DFT results

When ZrNb4TaN6 in P3m1, No. 156 is calculated with PET-OMat-S (machine-learned potential), the K0 is 263 GPa.

When In4PO4Cl in C2/m, No. 12 is calculated with SevenNet-l3i5 (machine-learned potential), the K0 is 67 GPa.

When HfZrGeTiO8 in I-4, No. 82 is calculated with SevenNet-0+D3(BJ) (machine-learned potential), the K0 is 211 GPa.

We ran rVV10 on alpha-tin(II) selenide and found that its K0 is 29 GPa. Measurements on it find a bulk modulus of 31 GPa (isothermal).

When Ba4Se3S in Pm-3m, No. 221 is calculated with MACE-MPA-0 (machine-learned potential), the K0 is 42 GPa.

We ran DFT (PBE) on LiMgPtSn in F-43m, No. 216 and found that its K0 is 89 GPa.

We ran PET-OMat-S (machine-learned potential) on CGeSi14 in P-4m2 and found that its K0 is 91 GPa.

We ran DFT (PBEsol) on Y2AgGa in P4/mmm, No. 123 and found that its K0 is 73 GPa.

We ran SevenNet-l3i5 (machine-learned potential) on CaCd2ZnO4 in P3m1, No. 156 and found that its K0 is 94 GPa.

When MoFeB2 in Pmc2_1, No. 26 is calculated with MACE-MPA-0 (machine-learned potential), the K0 is 252 GPa.

We ran PET-OMAD-S (machine-learned potential) on TaNbP2 in P-6m2, No. 187 and found that its K0 is 186 GPa.

We ran RPBE on hexagonal-diamond germanium (relaxed from the hexagonal diamond structure) and found that its K0 is 55 GPa. When Ge (diamond, Fd-3m) is measured, the bulk modulus is 75 GPa (300 K).